First-principles data

When monoclinic Nb₂TiRa₃O₉ [C2/m] is calculated with r²SCAN+U, the volume per atom is 14.1 Å3/atom.
When Heusler GaTiNi₂ is calculated with r²SCAN, the volume per atom is 12.4 Å3/atom. In experiments on it, the volume is 12.71 Å³/atom (diffraction).
We ran r²SCAN+U+rVV10 on monoclinic V₂O₅H₃ [Cm] and found that its volume per atom is 8.5 Å3/atom.
When monoclinic UCrBa₂S₆ [C2/m] is calculated with r²SCAN, the volume per atom is 24.2 Å3/atom.
When rhombohedral PuLa₃K₃O₈ [R3̄m] is calculated with r²SCAN, the volume per atom is 19.4 Å3/atom.
When trigonal In₂Mg₂Te₅ [P3̄m1] is calculated with r²SCAN+rVV10, the volume per atom is 32.3 Å3/atom.
When rhombohedral Yb₂(C₃H₂O₆)₃·6H₂O [R32] is calculated with r²SCAN+rVV10, the volume per atom is 9.9 Å3/atom.
We ran r²SCAN on orthorhombic Zn₅RuZr₆ [Cmmm] and found that its volume per atom is 18.2 Å3/atom.
When hexagonal PdLaTe [P6̄m2] is calculated with r²SCAN+rVV10, the volume per atom is 25.2 Å3/atom.
We ran r²SCAN on rhombohedral Pa₂NaKO₆ [R3] and found that its volume per atom is 15.7 Å3/atom.
When PuPd2PH [Cmcm] is calculated with r²SCAN, the volume per atom is 15.1 Å3/atom.
We ran r²SCAN on tetragonal CoHf₂ [I4/mcm] and found that its volume per atom is 17.9 Å3/atom.
We ran r²SCAN on orthorhombic AgIrSc₃ [Cmcm] and found that its volume per atom is 19.3 Å3/atom.
When Pd5AuSn3 [P63/mcm] is calculated with r²SCAN, the volume per atom is 17.2 Å3/atom.
We ran r²SCAN on rhombohedral Rb₂MnFeC₆N₆ [R3̄m] and found that its volume per atom is 17.9 Å3/atom.
When tetragonal AgNi₆Fe [P4/mmm] is calculated with r²SCAN, the volume per atom is 11.5 Å3/atom.